{"compound": "ordered GeS₀.₂₅Te₀.₂₅Se₀.₅", "space_group": "Pm", "system": "-0.5% (001) biaxial strain", "method": "rVV10", "cell volume per atom [Å^3/atom]": 25.5}
{"compound": "hcp Co", "space_group": "P63/mmc", "method": "r2SCAN", "density of states N(E) averaged over approximately EF ± 0.2 eV [states/eV per atom]": 0.728, "degree of spin polarisation around EF [%]": -68.56, "maximum local spin moment [Bohr magnetons]": 1.897, "measured": "ordered moment = 1.71 μB (powder, for Co)"}
{"compound": "Al2SeS", "space_group": "R3m", "system": "at 6 GPa", "method": "optB88-vdW", "cell volume per atom [Å^3/atom]": 21.4}
{"compound": "PbSb₂Te₄", "system": "free-standing 2D crystal", "method": "LAK", "E_vac − E_CBM [eV]": 4.25}
{"compound": "Pt7Si4", "space_group": "Imm2", "system": "+0.5% biaxial strain in the (100) plane", "method": "PBEsol", "density of states N(E) averaged over approximately EF ± 0.4 eV [states/eV per atom]": 0.323, "E(ε) − E(0) [meV atom⁻¹]": 0.163, "mean biaxial stress (tension positive) [GPa]": 0.671}
{"compound": "ordered Mg₀.₂Cd₀.₄Zn₀.₄O", "space_group": "R3m", "method": "MACE-MPA-0 (machine-learned potential)", "ΔEf [eV/atom]": -1.59}
{"compound": "Ba₂FeNbO₆", "space_group": "P4/mmm", "system": "+1.5% (001) biaxial strain", "method": "PBE", "relative change in the (001) interplanar spacing [%]": -1.617}
{"compound": "ordered W₀.₂₅Mo₀.₇₅S₂", "space_group": "Pmm2", "method": "rev-vdW-DF2", "remark": "doubtful", "electron effective mass m* [m₀]": 0.70}
{"compound": "ordered Sn₀.₁₂₅Si₀.₈₇₅", "space_group": "Pmm2", "method": "LDA", "cell volume per atom [Å^3/atom]": 21.0}
{"compound": "Ag₃Al₅", "space_group": "P4/mmm", "system": "+1% (001) biaxial strain", "method": "PET-OMAD-S (machine-learned potential)", "E(ε) − E(0) [meV atom⁻¹]": 1.676, "mean biaxial stress (tension positive) [GPa]": 1.596}
{"compound": "bcc Sn", "space_group": "Im-3m", "method": "LDA", "density of states N(E) averaged over approximately EF ± 0.2 eV [states/eV per atom]": 0.559, "⟨vF⟩ [10⁵ m/s]": 15.14, "C11 [GPa]": 52.75, "C12 [GPa]": 64.97, "C44 [GPa]": 22.15}
{"compound": "β-Cu₂P₂O₇", "system": "under 6 GPa", "method": "PBE", "magnetization M [Bohr magnetons per atom]": 0.00}
{"compound": "sphalerite (ZnS)", "system": "+1.5% (110) biaxial strain", "method": "Stillinger-Weber (force field)", "cell volume per atom [Å^3/atom]": 20.0, "measured": "unstrained ZnS (F-43m): volume = 20.51 Å³/atom (diffraction)"}
{"compound": "CdI2-type MgI₂", "system": "+2% (0001) biaxial strain", "method": "LDA", "hole effective mass (harmonic mean over directions) [m₀]": 0.495, "E(ε) − E(0) [meV atom⁻¹]": 4.705, "mean biaxial stress (tension positive) [GPa]": 1.154}
{"compound": "ordered Hg₀.₅Zn₀.₅S", "space_group": "P3m1", "system": "ε_[112̄0] = +3%, uniaxial", "method": "PBE+D3", "calculated direct gap Eg,dir [eV]": 0.406}
{"compound": "Sc₅InN₆", "space_group": "Cmmm", "method": "r2SCAN", "electron effective mass m* [m₀]": 0.31}
{"compound": "ordered W₀.₅Mo₀.₅S₁.₇₅Se₀.₂₅", "space_group": "Pm", "system": "-2.4% equibiaxial strain in (001), other strain components zero", "method": "GFN1-xTB (tight binding)", "remark": "doubtful: it relaxed to a cell whose proportions differ from the given one's by over 8%", "electron effective mass m* [m₀]": 0.95}
{"compound": "SnGe₂C", "space_group": "P6̄m2", "method": "PET-OMAD-S (machine-learned potential)", "cell volume per atom [Å^3/atom]": 19.2}
{"compound": "TiC", "space_group": "P6₃mc", "method": "PBE", "calculated direct gap Eg,dir [eV]": 0.482}
{"compound": "ordered Sn₀.₅Ge₀.₅Te", "space_group": "R3̄m", "system": "+1.2% (0001) biaxial strain", "method": "MACE-MPA-0 (machine-learned potential)", "E(ε) − E(0) [meV atom⁻¹]": 1.469, "mean biaxial stress (tension positive) [GPa]": 0.652}
{"compound": "InGa₅Te₅Se", "system": "free-standing 2D crystal", "method": "HSE06@PBE", "remark": "doubtful", "E_vac − E_CBM [eV]": 3.73}
{"compound": "TiVO4", "space_group": "I-4m2", "method": "PET-OMat-S (machine-learned potential)", "lowest optical phonon frequency at Γ (imaginary shown as negative) [1/cm]": 83.81}
{"compound": "TaW₂", "space_group": "Fmmm", "method": "PBE", "calculated density [g/cc]": 18.16, "average nearest-neighbour interatomic distance [Å]": 2.752, "unit cell dimension a [Å]": 3.217, "b-axis length [Å]": 4.575, "lattice constant c [Å]": 13.63, "average Ta-site bond length (8 nearest neighbors) [Å]": 2.804}
{"compound": "fluorite-type BaBr2", "space_group": "Fm-3m", "method": "GW (G0W0 from PBE)", "calculated band gap Eg [eV]": 6.61}
{"compound": "FeCoP", "space_group": "Amm2", "method": "RPBE", "remark": "doubtful: it includes the strain energy of another functional's geometry", "ΔEf [eV/atom]": -0.43}
{"compound": "MgPb₂TeO₆", "space_group": "Fm3̄m", "system": "+1.5% equibiaxial strain in (001), other strain components zero", "method": "AM05", "electron effective mass m* [m₀]": 0.47}
{"compound": "ordered Sn₀.₅Si₀.₅S₂", "space_group": "C2", "method": "RPBE", "remark": "doubtful: it includes the strain energy of another functional's geometry", "ΔEf [eV/atom]": -0.34}
{"compound": "Al6PAs5", "space_group": "Pm", "system": "-1.5% biaxial strain in the (001) plane", "method": "PBE", "hole effective mass (harmonic mean over directions) [m₀]": 0.266}
{"compound": "Sr₃ZrSn₂O₉", "space_group": "P3̄m1", "method": "PBEsol", "calculated direct gap Eg,dir [eV]": 2.809}
{"compound": "Y₂ReO₅", "space_group": "P4/n", "method": "MACE-MPA-0 (machine-learned potential)", "cell volume per atom [Å^3/atom]": 13.1}
{"compound": "Gd3Ag2P4", "space_group": "Pnnm", "method": "PBE+U", "ΔEf [eV/atom]": -0.91}
{"compound": "RbAu₄In₂", "space_group": "I4/mcm", "system": "ε_[001] = +1.6%, uniaxial", "method": "r2SCAN", "unit cell dimension a [Å]": 8.911, "lattice constant c [Å]": 8.397, "calculated density [g/cc]": 10.99, "average nearest-neighbour interatomic distance [Å]": 2.880, "shortest In–neighbor distance in the first coordination shell [Å]": 2.819, "maximum first-shell bond length around indium [Å]": 2.960, "measured": "unstrained RbAu4In2 (I4/mcm): a = 8.835, c = 8.274 Å (293 K, diffraction)"}